First-principles data

Compound  Symmetry  Case  Theory  Remark  Result  experiment
FeAu$_2$Ga  Fm$\bar{3}$m, cubic  -  v2-sregTM  not the ground state  density of states N(E) averaged over approximately E$_F$ ± 0.2 eV 0.721 states/eV per atom; ⟨v$_F$⟩ 4.526 10⁵ m/s; spin polarisation in the vicinity of the Fermi level -59.92 %; highest spin magnetic moment among all atomic sites 2.905 Bohr magnetons  -
β-USi$_2$  -  ε$_{biax}$ = +2% in the (10$\bar{1}$0) plane  DFT-HSE06  -  mean atomic volume 18.7 A^3/atom  unstrained USi2 (P6/mmm): volume = 20.08 Å³/atom (diffraction)